LaCo2NiCu2 in Cccm by hybrid DFT (HSE06) (remark: doubtful: it includes the strain energy of another functional's geometry) → formation energy per atom -0.20 eV per atom
Sc₃WRu₄ in P4/mmm, #123 by DFT (r2SCAN) → formation energy per atom -0.48 eV per atom
Sn2HfF8 in C2/m by PET-MAD-S 1.6 (machine-learned potential) (remark: doubtful: it includes the strain energy of another functional's geometry) → formation energy per atom -3.14 eV per atom
HfIr₂Si₂ in I4/mmm, #139 by DFT (PBEsol) → formation energy per atom -0.88 eV per atom
AsSeCl in P3m1 by rVV10 → formation energy per atom -0.48 eV per atom
WSe₂ in P6₃mc, #186 by rVV10 → formation energy per atom -0.45 eV per atom [lab value: WSe2 (P63/mmc): formation enthalpy = -185.3 kJ/mol, or -0.6402 eV/atom (298 K)]
CdHgZn₃Te₅ in Imm2, #44 by DFT (r2SCAN) → formation energy per atom -0.48 eV per atom
GaInPSb in I2₁2₁2₁, #24 by MACE-MPA-0 (machine-learned potential) → formation energy per atom -0.19 eV per atom
KNa₂Sb in Fm3̄m, #225 by DFT (r2SCAN) → formation energy per atom -0.59 eV per atom
Sr2AuSb in Amm2 by vdW-DF3-opt2 → formation energy per atom -0.94 eV per atom
ordered YP₀.₅Sb₀.₅ in P4/mmm, #123 by DFT (PBEsol) → formation energy per atom -1.34 eV per atom
TaCo₃ in I4/mmm, #139 by DFT (r2SCAN) → formation energy per atom -0.05 eV per atom